Co2ZrSi6 [I4/mmm] / PBE / heat of formation: -0.42 eV per atom
Au2ClBr [P4/mmm] / PBE (remark: without LO-TO splitting) / highest optical phonon frequency at Γ: 182 cm^-1
SrBeO2 [Cmcm] / r2SCAN+D4 / conduction-band effective mass: 0.53 m0
LuYO3 [P3m1] / MACE-MPA-0+D3(BJ) (machine-learned potential) / min. optical phonon freq. at Γ (imag. as negative): 116.0 cm^-1
VWC2 [P-6m2] / PBE / heat of formation: -0.17 eV per atom
Sc6GaTe2 [P-62m] / r2SCAN / heat of formation: -0.82 eV per atom
Ru2IrNi [P2/m], at 10 GPa / PBE / mean density of states in a window of roughly ±0.2 eV centred on EF: 1.229 states/eV per atom / ⟨vF⟩: 3.867 10⁵ m/s
Mo3ReS8 [Pmm2], uniaxial strain ∥ [100]: +1.5% / GFN1-xTB (tight binding) (remark: doubtful: it relaxed to a cell whose proportions differ from the given one's by over 8%) / mean density of states in a window of roughly ±0.4 eV centred on EF: 0.225 states/eV per atom / energy relative to the unstrained structure: 1.456 meV per atom / uniaxial tensile stress (negative in compression): 1.660 GPa
Pd2Ni2GeSi3 [Pm], -1% isotropic strain within the (001) plane / LAK / mean density of states in a window of roughly ±0.2 eV centred on EF: 0.321 states/eV per atom
B2 AuZn, 10 GPa / LDA / mean density of states in a window of roughly ±0.2 eV centred on EF: 0.230 states/eV per atom / ⟨vF⟩: 14.66 10⁵ m/s
In3PAs2 [P3m1] / rSCAN / conduction-band effective mass: 0.02 m0
SnTiNb2S8 [P3m1] / GFN1-xTB (tight binding) (remark: doubtful: it relaxed to a cell whose proportions differ from the given one's by over 8%) / average volume per atom: 16.2 A^3/atom
Na5H7Se4O18 [P-1], -1.2% biaxial strain in the (010) plane / r2SCAN / energy relative to the unstrained structure: 1.076 meV per atom / mean in-plane stress (negative in compression): -0.906 GPa
beta-GaN / PBE (remark: without LO-TO splitting) / highest optical phonon frequency at Γ: 513 cm^-1; vs expt.: highest zone-centre phonon 552 cm⁻¹
rock-salt HfN [Fm-3m], -0.8% isotropic strain within the (001) plane / PBE / average volume per atom: 11.5 A^3/atom; vs expt.: unstrained HfN (Fm-3m): volume 11.53 Å³/atom (diffraction)
Ge2SiN4 [P21/m], +0.8% isotropic strain within the (001) plane / LDA / directionally averaged hole effective mass (harmonic mean): 1.299 m0 / energy relative to the unstrained structure: 1.722 meV per atom / mean in-plane stress (negative in compression): 3.122 GPa